Computed values

ZnSc2In in Pmmm by optB88-vdW → electronic density of states near the Fermi level (within about 0.2 eV) 0.759 states/eV per atom, mean Fermi velocity ⟨vF⟩ 2.753 10⁵ m/s, isotropically averaged Drude plasma energy 3.083 eV, bulk resistivity × MFP, directional mean 18.79 10⁻¹⁶ Ω m²
tetragonal Ni3RuSi2 in P4mm, no. 99 by mBEEF → electronic density of states near the Fermi level (within about 0.2 eV) 0.524 states/eV per atom
tetragonal Fe2P in I4/mcm, no. 140 by PBEsol → electronic density of states near the Fermi level (within about 0.2 eV) 0.477 states/eV per atom, spin polarization near EF -7.98 %, largest on-site spin moment 1.450 Bohr magnetons [expt.: Fe2P (P-62m): ordered moment 0.92 μB (single crystal, for Fe, 77 K, polarized neutron diffraction at liquid-nitrogen temperature)]
rhombohedral AuPtLaMg in R3m, no. 160 by r2SCAN+SOC → electronic density of states near the Fermi level (within about 0.2 eV) 0.395 states/eV per atom, mean Fermi velocity ⟨vF⟩ 5.577 10⁵ m/s
trigonal Zn3Cu2 in P-3m1, no. 164 by AM05 → electronic density of states near the Fermi level (within about 0.2 eV) 0.349 states/eV per atom
orthorhombic Al2Nb in Pmmn, no. 59 by optPBE-vdW → electronic density of states near the Fermi level (within about 0.2 eV) 0.578 states/eV per atom
trigonal Al2AuPt3Y2 in P3m1, no. 156 by LDA → electronic density of states near the Fermi level (within about 0.2 eV) 0.528 states/eV per atom
tetragonal BiZr2Sc2Sb in I4mm, no. 107, in the unit cell of Sc2Ti2BiSb by r2SCAN → electronic density of states near the Fermi level (within about 0.2 eV) 0.877 states/eV per atom
hexagonal TiN in P-62m, no. 189 by LDA → electronic density of states near the Fermi level (within about 0.2 eV) 0.879 states/eV per atom
orthorhombic Sc3Sb2Se in Immm, no. 71 by vdW-DF-cx → electronic density of states near the Fermi level (within about 0.2 eV) 0.393 states/eV per atom
cubic Cu3Ta in Fm-3m, no. 225 by BEEF-vdW → electronic density of states near the Fermi level (within about 0.2 eV) 0.375 states/eV per atom, mean Fermi velocity ⟨vF⟩ 4.410 10⁵ m/s
hexagonal AgPt in P63/mmc, no. 194 by revTPSS → electronic density of states near the Fermi level (within about 0.2 eV) 0.405 states/eV per atom, mean Fermi velocity ⟨vF⟩ 8.396 10⁵ m/s
HfMoN in P4/nmm by r2SCAN → electronic density of states near the Fermi level (within about 0.2 eV) 0.361 states/eV per atom
monoclinic NiCuO2 in C2/m, no. 12, biaxially strained by +1% in the (001) plane, cell otherwise fixed by N12 → electronic density of states near the Fermi level (within about 0.2 eV) 0.320 states/eV per atom, mean Fermi velocity ⟨vF⟩ 2.409 10⁵ m/s, spin polarization near EF 89.69 %, largest on-site spin moment 1.061 Bohr magnetons, E_strained − E_unstrained 1.904 meV/atom, direction-averaged in-plane stress σip (positive for tension) 3.857 GPa
tetragonal Al3Ru4W in I4/mmm, no. 139, uniaxial strain ∥ [100]: -2.25%, transverse dimensions constant by r2SCAN → electronic density of states near the Fermi level (within about 0.2 eV) 0.284 states/eV per atom, uniaxial stress (+ tensile, − compressive) -10.57 GPa
V7Ge in Pm-3 by HSE06 → electronic density of states near the Fermi level (within about 0.2 eV) 0.573 states/eV per atom
hexagonal V2CGe in P63/mmc, no. 194, at a pressure of 6 GPa by PBEsol → electronic density of states near the Fermi level (within about 0.2 eV) 0.643 states/eV per atom
tetragonal AlCoTi in I4mm, no. 107, ε_[001] = -0.5%, uniaxial by HISS → electronic density of states near the Fermi level (within about 0.2 eV) 0.524 states/eV per atom, mean Fermi velocity ⟨vF⟩ 3.341 10⁵ m/s
hexagonal Al3Ag2La in P6/mmm, no. 191, in the unit cell of LaPd2Al3 by HSE12s → electronic density of states near the Fermi level (within about 0.2 eV) 0.247 states/eV per atom
orthorhombic Al2InPAs2 in Immm, no. 71 by AM05 → electronic density of states near the Fermi level (within about 0.2 eV) 0.364 states/eV per atom
tetragonal ordered Mg0.5Zn0.5RhN in P4/mmm, no. 123 by HSE06 → electronic density of states near the Fermi level (within about 0.2 eV) 0.462 states/eV per atom, Hill-averaged shear modulus GH 64.74 GPa, Hill-averaged Young's modulus 171.7 GPa, single-crystal elastic constant C11 188.5 GPa, single-crystal elastic constant C12 79.05 GPa, single-crystal elastic constant C13 152.5 GPa
tetragonal Pt4Ti3 in I4/mmm, no. 139, in the unit cell of Ti3Cu4 by HSE06 → electronic density of states near the Fermi level (within about 0.2 eV) 0.629 states/eV per atom
orthorhombic ordered W0.5Mo0.5Si in Imm2, no. 44, in the unit cell of WTiSi2 by HISS → electronic density of states near the Fermi level (within about 0.2 eV) 0.542 states/eV per atom, mean Fermi velocity ⟨vF⟩ 6.403 10⁵ m/s
TaNbMo2C3 in R3m by SOGGA → electronic density of states near the Fermi level (within about 0.2 eV) 0.454 states/eV per atom